Simulation summary

r²SCAN predicts that chalcopyrite-type ZnSiP2 (remark: without LO-TO splitting) has an ω_max(Γ) of 487 cm⁻¹. Experiment gives it a highest zone-centre phonon of 494 cm⁻¹ (optical phonon spectroscopy).
r²SCAN gives rhombohedral La5C (R-3m) a N(E) within ~0.2 eV of E_F of 1.001 states/eV per atom, a Voigt–Reuss–Hill shear modulus of 10.13 GPa, an aggregate Young's modulus Y (VRH) of 27.24 GPa, a stiffness matrix element C11 of 63.33 GPa, a stiffness matrix element C12 of 23.24 GPa and a stiffness matrix element C13 of 9.62 GPa.
optB86b-vdW gives tetragonal Pt2HfMgSr (I-4m2) a cell volume per atom of 22 Å^3/atom.
vdW-DF3-opt1 gives tetragonal NiWTa2 (P4/mmm) a computed bandgap of 0.0 eV.
r²SCAN predicts that AlNbO4 (P2/c) has a lowest optical-branch frequency at the BZ center (negative for an imaginary mode) of 155.8 cm⁻¹, an average electronic part of the relative permittivity of 4.634 and a directionally averaged long-wavelength refractive index of 2.153.
HSE gives orthorhombic Al2ZnAu5 (Cmmm) a computed bandgap of 0.0 eV.
HSE predicts that rhombohedral ordered In0.5Al0.5N (R-3m) (at 7.5 GPa) has a computed bandgap of 3.4 eV. In the lab, In0.5Al0.5N (alloy, wurtzite, P63mc) shows an optical gap of 2.56 eV (film, sputtered on sapphire, degenerate n-type 10^20-10^21 cm-3, Burstein-Moss shifted).
rigid-ion Morse (force field) gives monoclinic MgSiO3 (C2/m) a lowest optical-branch frequency at the BZ center (negative for an imaginary mode) of 150.3 cm⁻¹.
r2SCAN+SOC predicts that HfTaB4 (Pmmm) (on the lattice of HfZrB4) has a N(E) within ~0.2 eV of E_F of 0.252 states/eV per atom.
HSE gives monoclinic Sr4BaN2Se2 (C2/m) a computed E_g^dir of 1.762 eV, a hole effective mass m_h* harmonically averaged over directions of 1.427 mₑ, a Voigt–Reuss–Hill shear modulus of 20.55 GPa, an aggregate Young's modulus Y (VRH) of 53.56 GPa, a polycrystalline Poisson's ratio ν (Hill average) of 0.303 and a v_L (polycrystal) of 3.999 km/s.
r²SCAN gives tetragonal KCl2 (I4/mmm) (on the lattice of RbCl2) a lowest optical-branch frequency at the BZ center (negative for an imaginary mode) of 27.40 cm⁻¹.
HSE gives rhombohedral Cu3K2CsAs2 (R-3m) a computed bandgap of 2.0 eV.
HSE gives TaVIr6Al4 (I4/mmm) a computed bandgap of 0.0 eV.
PET-OMat-S (machine-learned potential) predicts that hexagonal AlLiCa (P-62m) (remark: doubtful: it relaxed to a cell whose proportions differ from the given one's by over 8%) has a lowest optical-branch frequency at the BZ center (negative for an imaginary mode) of 45.05 cm⁻¹.
GW (G0W0 from r2SCAN) gives orthorhombic KSiO2H (Cmcm) a computed E_g^dir of 7.972 eV.
HSE gives monoclinic La4S4TeSe (C2/m) a La–neighbour distance averaged over the 6 closest atoms of 2.962 angstrom.